Simulation summary

Calculations on HfTiTa₂Nb₂C₆ (P3m1) (uniaxial strain ε = -1.2% along [0001]) with GGA-PBEsol yield a V/N of 10.9 Å3/atom.
With PET-OMAD-S (machine-learned potential), we obtain for NbO₂ (niobium dioxide) (I4₁/amd) ((110) in-plane biaxial strain of -1%) a V/N of 11.6 Å3/atom. In experiments on unstrained NbO2 (I41/a), the volume is 11.68 Å³/atom (diffraction).
Calculations on Ge₂Si (I4̄m2) ((001) in-plane biaxial strain of +2%) with GFN1-xTB (tight binding) yield a V/N of 24.0 Å3/atom.
Calculations on Pt₃NiGe₂Si₂ (Pm) (uniaxial strain ε = +1.2% along [001]) with r²SCAN yield a V/N of 15.1 Å3/atom.
Calculations on NiAuAg6In4 (Cm) with PET-OMat-S (machine-learned potential) yield a V/N of 18.8 Å3/atom.
With rev-vdW-DF2, we obtain for MgO (magnesium oxide) (P4/mmm) a V/N of 16.1 Å3/atom. Experiment gives MgO (Fm-3m) a volume of 9.33 Å³/atom (298 K, diffraction).
Calculations on BAl₂As₂Sb (Imm2) with MACE-MPA-0+D3(BJ) (machine-learned potential) yield a V/N of 21.0 Å3/atom.
With GGA-PBE, we obtain for Hf₃GeO₈ (P4/mmm) a V/N of 10.7 Å3/atom.
Calculations on rutile iridium oxide (uniaxial strain ε = +2% along [001]) with GGA-PBE yield a V/N of 11.0 Å3/atom. In the lab, unstrained IrO2 (P42/mnm) shows a volume of 10.68 Å³/atom (diffraction).
With GGA-PBEsol, we obtain for Sc3BiO6 (R3) (+1% uniaxial strain along [0001]) a V/N of 12.6 Å3/atom.
Calculations on Ba₂LaSbO₆ (R3̄) ((0001) in-plane biaxial strain of +2%) with DFT-LDA yield a V/N of 15.8 Å3/atom.
Calculations on Al4NPAs2 (R3m) with GFN1-xTB (tight binding) yield a V/N of 19.3 Å3/atom.
With PW91, we obtain for Hf₂ZrTiO₈ (P4̄2m) ((001) in-plane biaxial strain of -2.4%) a V/N of 10.7 Å3/atom.
Calculations on ordered AlAs₀.₅Sb₀.₅ (P4̄m2) with GGA-PBEsol yield a V/N of 20.5 Å3/atom.
Calculations on ordered W₀.₅Mo₀.₅Se₂ (Pmma) with PBE+D3(BJ) yield a V/N of 19.8 Å3/atom.
Calculations on double perovskite barium iron molybdate (Fm3̄m) with GGA-PBEsol yield a V/N of 13.0 Å3/atom. Measurements on it find a volume of 13.13 Å³/atom (diffraction).
Calculations on In2AlP2As (P3m1) (+3% biaxial strain in the (0001) plane) with GGA-PBE yield a V/N of 26.6 Å3/atom.
With CHGNet 0.3.0 (machine-learned potential), we obtain for Li₂TiMoO₆ (P4/mmm) a V/N of 11.7 Å3/atom.
Calculations on ordered Zr₀.₇₅Ti₀.₂₅O₂ (Amm2) (uniaxial strain ε = -1% along [100]) with SevenNet-l3i5 (machine-learned potential) yield a V/N of 11.4 Å3/atom.
Calculations on TaMo₂N₃ (P3̄m1) with PET-OMat-S (machine-learned potential) yield a V/N of 10.3 Å3/atom.
With GGA-PBEsol, we obtain for Cs₅RbI₆ (P3̄m1) a V/N of 54.5 Å3/atom.
With SevenNet-0 (machine-learned potential), we obtain for Sr2CaZr3O9 (Cmmm) a V/N of 14.7 Å3/atom.
Calculations on Sc6MgCdC2 (Fm-3m) (+1.5% biaxial strain in the (001) plane) with GGA-PBE yield a V/N of 19.6 Å3/atom.
Calculations on ZnSnSe₂ (Imma) with rev-vdW-DF2 yield a V/N of 26.9 Å3/atom.